With optB88-vdW, we obtain for Zn$_{2}$Au$_{2}$Ba$_{3}$P$_{4}$ [P$\bar{3}$m1] a computed bandgap energy of 0.00 eV.
With r2SCAN+SOC, we obtain for Y2Al3Si2 [C2/m] a computed bandgap energy of 0.00 eV.
Calculations on Ga4Al3N3As4 [Imm2] (+3% biaxial strain in the (010) plane) with DFT-LDA yield a computed bandgap energy of 0.00 eV.
Measurements on unstrained RhTeCl (C2/m) find a band gap of 0.7 eV (295 K, transmission EELS excitation onset). Calculations on RhTeCl [C2/m] ([001]–[010] shear strain: +3.6%) with Hartree-Fock yield a computed bandgap energy of 7.51 eV.
With HSE06 hybrid DFT, we obtain for Sn$_{2}$CdNiU$_{2}$ [P$\bar{6}$m2] a computed bandgap energy of 0.00 eV.
As measured, unstrained SiSe2 (phase not stated) has a band gap of 2.4 eV. Calculations on SiSe2 [P-3m1] (+2.25% biaxial strain in the (0001) plane, other dimensions held) with LDA (VWN) yield a computed bandgap energy of 0.47 eV.
Calculations on tricopper germanide (Cu$_{3}$Ge) [Pm$\bar{3}$m] with HSE06 hybrid DFT yield a computed bandgap energy of 0.00 eV.
Experiment gives unstrained BaIn2O4 (monoclinic, P21/c) a band gap of 2.8 eV (powder, diffuse reflectance). With rev-vdW-DF2, we obtain for BaIn2O4 [R-3m] (on the lattice of BaBi2O4) a computed bandgap energy of 0.73 eV.